YNiAl2 (Cmcm) by HSE06+D3 => E_f -0.73 eV per atom
B1 AgCl by DFT-PBE => isotropic modulus of rigidity 6.88 GPa, Young's modulus of a randomly oriented polycrystal 19.6 GPa, polycrystalline Poisson's ratio ν 0.422, second-order elastic constant C11 52.4 GPa, second-order elastic constant C12 36.7 GPa, second-order elastic constant C13 36.7 GPa; vs experiment: shear modulus = 8.03 GPa (isotropic average of measured elastic constants), Young's modulus = 20 GPa, Poisson's ratio = 0.41 (cerargyrite), C11 = 59.85 GPa (NaCl type, single crystal, 300 K, adiabatic), C12 = 36.2 GPa (single crystal, 293 K, ultrasonic)
Pb2Nb2O3(SeO3)4 (C2/c) by HSE06, corrected for spin-orbit coupling => calculated bandgap 3.99 eV; vs experiment: Pb2Nb2O3(SeO3)4 (monoclinic): band gap = 3.15 eV
vacancy-ordered double perovskite Rb2TeBr6 (Fm-3m) by r²SCAN+D3 => cell volume per atom 34.4 A^3/atom
Cs4Ge(P2Se6)2 (Pca2_1) by LAK => cell volume per atom 34.1 A^3/atom; vs experiment: volume = 32.01 Å³/atom (293 K, diffraction)
rocksalt RbCl by revPBE => highest Γ-point phonon frequency including LO-TO splitting 150 cm-1, long-wavelength LO phonon frequency ωLO 150 cm-1; vs experiment: zone-centre LO phonon = 173 cm⁻¹ (infrared reflectivity oscillator fit)
LiClO4 (Pnma) by r²SCAN+D4 => E_f -0.69 eV per atom; vs experiment: formation enthalpy = -380.74 kJ/mol (298.15 K)
CuAu-type NbIr by DFT-PBE => cell volume per atom 16.1 A^3/atom; vs experiment: volume = 15.65 Å³/atom (diffraction)